Simulation summary

M06-SX gives Ag₃AsO₄ (P4̄3n) (ε_biax = +3% in the (001) plane, all other strains zero) a calculated smallest direct gap of 1.689 eV. When Ag3AsO4 (P-43n) is measured, the optical gap is 1.55 eV (from a Tauc plot for direct transitions, at an unstated temperature, by diffuse reflectance, on a powder). MS1 predicts that Cu3AsS2Se2 (C2) has a volume of 20 Å³/atom. PET-OMAD-S (machine-learned potential) gives WNbMo₆ (Amm2) a shear modulus (Hill average) of 91.32 GPa, a Young's modulus (Hill average) of 244.4 GPa, a Poisson's ratio (Hill average) of 0.338, a longitudinal speed of sound in a polycrystal of 5.739 km/s, a transverse speed of sound in a polycrystal of 2.838 km/s and an elastic Debye temperature of 379.6 K. RPA@r2SCAN predicts that ordered Hf₀.₂₅Zr₀.₇₅B (Cm) has an energy of mixing from HfB and ZrB in the Cmcm structure of 1.038 meV/atom. r2SCAN gives CoPd₃Ni₈ (C2/m) a mean distance from Co to its 12 nearest neighbours of 2.578 Å and a mean distance from Pd to its 12 nearest neighbours of 2.597 Å. HSE06 gives ZnGeO₃ (Amm2) (+1% uniaxial deformation along [010]) a calculated band gap of 3.3 eV. PBEsol predicts that CuAg (P3̄m1) (remark: without LO-TO splitting) has a highest zone-center phonon of 235 cm-1. r2SCAN+D3(BJ) predicts that YGa₂AlN₄ (Pmm2) has a static dielectric constant of 11. PBEsol+SOC gives Sr₂RuRhGe₂ (P4̄m2) (remark: doubtful: it includes the strain energy of another functional's geometry) a formation energy of -0.6 eV/atom. r2SCAN predicts that V₂Cu₅Pd (C222) (remark: not the ground state; doubtful: the cell and its end members may not have kept one structure) has an energy of mixing from VPd3 and VCu3 in the I4/mmm structure of -38.44 meV/atom. PBEsol gives ordered InP₀.₂₅As₀.₇₅ (C2/m) a density of states within about 0.4 eV of the Fermi level of 0.488 states/eV per atom, a shear modulus (Hill average) of 31.07 GPa, a Young's modulus (Hill average) of 81.78 GPa, a Poisson's ratio (Hill average) of 0.316, a longitudinal speed of sound in a polycrystal of 4.138 km/s and a transverse speed of sound in a polycrystal of 2.146 km/s. PBEsol predicts that Ti₆WMoC₄ (R3m) has a volume of 13 Å³/atom. r2SCAN+SOC predicts that Zr₄GaSnN₂ (P6̄m2) has a formation energy of -1.2 eV/atom. HISS gives Si₆GeCSn₄ (C2) ((001)-plane biaxial strain: -1.2%) an energy relative to the unstrained cell of 3.282 meV/atom and a mean in-plane stress, positive in tension of -1.985 GPa. MACE-MPA-0 (machine-learned potential) predicts that Ag₄OSe (P4mm) has a shear modulus (Hill average) of 11.07 GPa, a Young's modulus (Hill average) of 29.11 GPa, an elastic constant C11 of 70.31 GPa, an elastic constant C12 of 23.38 GPa, an elastic constant C13 of 11.51 GPa and an elastic constant C33 of 28.96 GPa. r2SCAN predicts that ordered Rb₀.₇₅K₀.₂₅H (Cmmm) (remark: doubtful) has a hole mass (harmonic mean over directions) of 1.038 m_e. PBEsol predicts that Ta2CdC (P63/mmc) has a resistivity at 300 K of 40 μΩ cm. SevenNet-l3i5 (machine-learned potential) predicts that Er₂AsO₂ (I4/mmm) has an elastic constant C44 of 11.45 GPa, a Poisson's ratio (Hill average) of 0.337, a longitudinal speed of sound in a polycrystal of 3.657 km/s, a transverse speed of sound in a polycrystal of 1.812 km/s and an elastic Debye temperature of 232.2 K. PBEsol predicts that KNaGe2H6 (Pm) has a formation energy of -0.1 eV/atom. SevenNet-l3i5 (machine-learned potential) gives Ag₈Al (I4/mmm) ((110)-plane biaxial strain: +1.5%) a volume of 18 Å³/atom. BEEF-vdW gives RbLiZnF₆ (P312) (uniaxially strained by +1.5% along [0001], zero transverse strain) an energy relative to the unstrained cell of 0.031 meV/atom and a uniaxial stress, positive in tension of 0.452 GPa. PBEsol predicts that InGa3P3Sb (R3m) has a formation energy of -0.2 eV/atom. r2SCAN predicts that InAl4N2As3 (R3m) has a formation energy of -0.5 eV/atom. PET-OMat-S (machine-learned potential) gives CoNi2Zn3 (P4/mmm) a volume of 12 Å³/atom. optB88-vdW predicts that MgLi₂SiTe₄ (I4̄2m) has a calculated smallest direct gap of 1.463 eV. r2SCAN gives KGaGe (P6₃/mmc) an electron effective mass of 0.34 m_e. MACE-MPA-0 (machine-learned potential) predicts that NbMoCo₆ (P4/mmm) has a volume of 12 Å³/atom. PET-MAD-S 1.6 (machine-learned potential) predicts that D022 TaPd₃ (uniaxially strained by +3.6% along [100], zero transverse strain) has a lowest optical phonon at the zone centre (negative if imaginary) of 101.8 cm⁻¹. PBEsol predicts that Ga3AlAs4 (Cm) (remark: without LO-TO splitting) has a highest zone-center phonon of 348 cm-1. PBEsol predicts that Fe2Co2NiPt3 (Fmmm) has a mean distance from Pt to its 12 nearest neighbours of 2.614 Å. PBEsol predicts that GaAl₂Sb₃ (I4̄m2) has a volume of 29 Å³/atom. HSE06 predicts that HfSn₃O₈ (Pmmm) has a calculated smallest direct gap of 3.409 eV.